{"formula": "MoTeSe", "sg": "No. 12", "xc": "r2SCAN+D3(BJ)", "cell length a [angstrom]": 28.00, "b [angstrom]": 3.414, "unit-cell edge length c [angstrom]": 5.896, "density [g/cm^3]": 7.240, "average nearest-neighbor distance [angstrom]": 2.590, "angle β between the conventional lattice vectors a and c [deg]": 99.92}
{"formula": "kesterite Cu₂ZnGeTe₄", "xc": "r²SCAN", "cell length a [angstrom]": 6.029, "unit-cell edge length c [angstrom]": 11.97}
{"formula": "GeTe", "case": "sheet", "xc": "PBEsol", "cell length a [angstrom]": 4.168, "b [angstrom]": 4.215, "vertical distance between the top and bottom atoms [angstrom]": 3.048}
{"formula": "SnSi₅C₆", "sg": "No. 156", "case": "B-on-C substitution (BC) (site 6 of 6), substituted fraction x = 1/24", "xc": "PBEsol", "cell length a [angstrom]": 3.154, "unit-cell edge length c [angstrom]": 15.68, "average distance from the dopant site to its 4 nearest neighbors [angstrom]": 2.048, "relative variation of the volume per atom [%]": 0.429}
{"formula": "ordered ThSi₀.₅Ge₀.₅", "case": "film with its surfaces parallel to the (010) planes, ≈12-Å-thick layer, indices in the ordered crystal's lattice basis", "xc": "PBEsol", "cell length a [angstrom]": 4.204, "b [angstrom]": 7.858, "average nearest-neighbor distance [angstrom]": 2.831, "vertical distance between the top and bottom atoms [angstrom]": 10.18}
{"formula": "GaAlNP", "sg": "Cm", "xc": "PBEsol", "cell length a [angstrom]": 12.81, "b [angstrom]": 3.485, "unit-cell edge length c [angstrom]": 6.041, "density [g/cm^3]": 3.930, "average nearest-neighbor distance [angstrom]": 2.054, "angle β between the conventional lattice vectors a and c [deg]": 117.4}
{"formula": "V3MoO6", "sg": "R3", "xc": "r²SCAN", "remark": "doubtful", "cell length a [angstrom]": 4.974, "unit-cell edge length c [angstrom]": 14.38, "density [g/cm^3]": 5.576, "average nearest-neighbor distance [angstrom]": 1.973, "average distance between V and its 6 nearest neighbours [angstrom]": 2.016}
{"formula": "TaMoC₂", "sg": "No. 187", "xc": "r²SCAN", "cell length a [angstrom]": 2.977, "unit-cell edge length c [angstrom]": 5.697}
{"formula": "HfZrSi₂O₈", "sg": "No. 119", "xc": "LDA", "cell length a [angstrom]": 6.544, "unit-cell edge length c [angstrom]": 5.930}
{"formula": "SnSi₁₁", "sg": "No. 115", "case": "In-on-Sn substitution (InSn), substituted fraction x = 1/4", "xc": "r²SCAN", "cell length a [angstrom]": 3.893, "unit-cell edge length c [angstrom]": 16.75, "average distance from the dopant site to its 4 nearest neighbors [angstrom]": 2.561, "relative variation of the volume per atom [%]": -0.057}
{"formula": "α′-Ag₃In", "sg": "No. 221", "experiment": "a = 4.144 Å (diffraction)", "xc": "PBE", "cell length a [angstrom]": 4.236}
{"formula": "Te", "case": "film with its surfaces parallel to the (0001) planes, around 12 Å in thickness", "xc": "PBEsol", "cell length a [angstrom]": 4.317, "b [angstrom]": 7.478, "average nearest-neighbor distance [angstrom]": 3.048, "vertical distance between the top and bottom atoms [angstrom]": 9.525}
{"formula": "B2 AuZn", "sg": "No. 221", "experiment": "a = 3.152 Å (CsCl type (B2))", "xc": "r²SCAN", "cell length a [angstrom]": 3.152}
{"formula": "Cs2NiO2", "sg": "I4/mmm", "experiment": "a = 4.407, c = 13.561 Å (298 K, powder X-ray diffraction)", "xc": "PBEsol", "cell length a [angstrom]": 4.352, "unit-cell edge length c [angstrom]": 13.40}
{"formula": "InBr", "sg": "No. 63", "case": "S-on-Br substitution (SBr), substituted fraction x = 1/12", "xc": "PBE", "cell length a [angstrom]": 4.691, "b [angstrom]": 12.55, "unit-cell edge length c [angstrom]": 4.396, "average distance from the dopant site to its 5 nearest neighbors [angstrom]": 2.877, "relative variation of the volume per atom [%]": -5.569}
{"formula": "In₂AlN₃", "sg": "No. 156", "case": "Si-on-Al substitution (SiAl) (site 2 of 2), substituted fraction x = 1/6", "xc": "r²SCAN", "cell length a [angstrom]": 3.390, "unit-cell edge length c [angstrom]": 16.73, "average distance from the dopant site to its 4 nearest neighbors [angstrom]": 1.843, "relative variation of the volume per atom [%]": 0.209}